{"compound": "palladium (Pd)", "space_group": "R3̄m", "method": "DFT-PBEsol", "lowest optical phonon at the zone centre (negative if imaginary) [cm⁻¹]": 65.58}
{"compound": "Ni₂VSb", "space_group": "Fm3̄m", "method": "AM05", "volume [Å³/atom]": 13}
{"compound": "4H-carborundum", "system": "6 GPa", "method": "DFT-r2SCAN", "volume [Å³/atom]": 10, "experiment": "SiC (R3m) at ambient pressure: volume = 10.35 Å³/atom (diffraction)"}
{"compound": "manganese silicon nitride (MnSiN₂)", "space_group": "Pna2₁", "system": "biaxially strained by +1.2% in the (001) plane", "method": "DFT-r2SCAN", "magnetic moment [μB/atom]": 0.0}
{"compound": "NbTa₂CN₂", "space_group": "P6̄m2", "method": "AM05", "formation energy [eV/atom]": -1.1}
{"compound": "Mg₂Zn₃O₅", "space_group": "R3m", "system": "-3% strain along [0001], no Poisson relaxation", "method": "rigid-ion Morse (force field)", "energy relative to the unstrained cell [meV/atom]": 7.451, "uniaxial stress, positive in tension [GPa]": -6.729}
{"compound": "Cs₂Cu₂Cl₃Br₃", "space_group": "Cm", "method": "SCAN", "largest spin moment on one atom [μB]": 0.575}
{"compound": "Cs₂PbCdBr₆", "space_group": "P4/mmm", "system": "1.5 GPa", "method": "DFT-PBE", "volume [Å³/atom]": 37}
{"compound": "erbium monosulfide (ErS)", "space_group": "F4̄3m", "system": "(001) plane strained biaxially by -2.25%, remaining dimensions unchanged", "method": "PET-OMat-S (machine-learned potential)", "energy relative to the unstrained cell [meV/atom]": 11.37, "mean in-plane stress, positive in tension [GPa]": -3.054}
{"compound": "WMoTe₄", "system": "nanosheet", "method": "SCAN", "ionization potential [eV]": 4.9}
{"compound": "TaTiN₂", "space_group": "P6̄", "method": "DFT-PBEsol", "volume [Å³/atom]": 11}
{"compound": "Ni₃Fe", "space_group": "R3̄m", "system": "biaxially strained by -2% in the (0001) plane", "method": "SevenNet-0 (machine-learned potential)", "volume [Å³/atom]": 11, "experiment": "unstrained Ni3Fe (Pm-3m): volume = 11.14 Å³/atom (diffraction)"}
{"compound": "SnGeSb₄Te₈", "system": "nanosheet, uniaxially strained by +2% along a shortest lattice vector", "method": "HSE03", "calculated band gap [eV]": 0.7}
{"compound": "Mg₃Al₂SnO₈", "space_group": "Cm", "method": "MACE-MPA-0 (machine-learned potential)", "shear modulus (Hill average) [GPa]": 70.79, "Young's modulus (Hill average) [GPa]": 185.2, "Poisson's ratio (Hill average)": 0.308, "longitudinal speed of sound in a polycrystal [km/s]": 7.978, "transverse speed of sound in a polycrystal [km/s]": 4.201, "elastic Debye temperature [K]": 628.0}
{"compound": "YScGa₂N₄", "space_group": "P2/m", "system": "using the YScAl₂N₄ cell parameters", "method": "PET-OMat-S (machine-learned potential)", "shear modulus (Hill average) [GPa]": 92.38, "Young's modulus (Hill average) [GPa]": 244.7}
{"compound": "AgTe₃", "space_group": "Im3̄m", "method": "DFT-PBE", "formation energy [eV/atom]": 0.0}
{"compound": "CoPd", "space_group": "R3̄m", "method": "DFT-r2SCAN", "magnetic moment [μB/atom]": 1.1, "experiment": "CoPd (Fm-3m): saturation moment per atom = 1.16 μB (extrapolated to 0 K and infinite field, magnetic induction)"}
{"compound": "CuGaAl", "space_group": "Fmmm", "method": "PBEsol+SOC", "density of states within about 0.2 eV of the Fermi level [states/eV per atom]": 0.321}
{"compound": "Zr2PtNiSn2", "space_group": "R3m", "method": "DFT-PBE", "remark": "doubtful: it includes the strain energy of another functional's geometry", "formation energy [eV/atom]": -0.8}
{"compound": "InGaSSe", "system": "nanosheet, both in-plane lattice constants changed by +3%", "method": "PBE+D3(BJ)", "remark": "without LO-TO splitting", "highest zone-center phonon [cm-1]": 283}
{"compound": "Pt3Zn5", "space_group": "Pmm2", "system": "+1.5% biaxial strain in the (001) plane", "method": "DFT-PBE", "longest distance from Zn to its first shell of neighbours [Å]": 2.927, "strain normal to the (001) plane [%]": -1.397}
{"compound": "PdPt₂Ni", "space_group": "Pmmm", "method": "DFT-PBEsol", "magnetic moment [μB/atom]": 0.4}
{"compound": "LiNiSbO₄", "space_group": "Imma", "method": "PBE+U", "formation energy [eV/atom]": -1.9}
{"compound": "Ca₄SbAs", "space_group": "I4mm", "method": "MACE-MPA-0 (machine-learned potential)", "lowest optical phonon at the zone centre (negative if imaginary) [cm⁻¹]": 73.86}